Crystal; Symmetry; System; experimental value; Functional; Mean atomic volume [Å³/atom]
weberite-type Y3TaO7; C2221, no. 20; uniaxially strained by -1% along [010]; unstrained Y3TaO7 (C2221): volume 13.17 Å³/atom (diffraction); CHGNet 0.3.0 (machine-learned potential); 13.7
CuAl3; P4/mmm, no. 123; -; -; MACE-MPA-0 (machine-learned potential); 15.1
TiSiO4 (titanium orthosilicate); P2/c, no. 13; under an applied pressure of 16 GPa; -; SevenNet-l3i5 (machine-learned potential); 9.3
BiIn3O6; R3, no. 146; -; -; PET-OMAD-S (machine-learned potential); 13.6
Ti2SiGeO8; Imm2, no. 44; under biaxial strain of -2% in the (001) plane; -; rigid-ion Morse (force field); 9.4
InGaAsSb; Pmm2; +1.2% biaxial strain in the (001) plane; -; PBE; 30.2
ScGaB2N4; Amm2, no. 38; uniaxially strained by +1% along [010]; -; AM05; 9.0
VNbC2; R-3m, no. 166; -; -; PBE; 10.2
berthierite (FeSb2S4); Pnma, no. 62; under an applied pressure of 8 GPa; FeSb2S4 (Pnma) at ambient pressure: volume 21.77 Å³/atom (diffraction); r2SCAN; 18.0
In3GaN4; P2/m, no. 10; -; -; PET-MAD-S 1.6 (machine-learned potential); 11.8
SnGeSi2O8; Pm, no. 6; under biaxial strain of -2.25% in the (100) plane; -; SevenNet-l3i5 (machine-learned potential); 9.3
Sc2InAlO6; R3, no. 146; -; -; PBE; 11.4
B2 AuZn; -; -; volume 15.58 Å³/atom (diffraction); PBE; 16.2
Zr7Co6; R-3m, no. 166; -; -; PBE; 16.3
CaMnSSe; Cm, no. 8; uniaxially strained by -0.8% along [100]; -; PBEsol; 20.5
Ba2RuNbO6; P4/mmm, no. 123; -; -; PBEsol; 13.1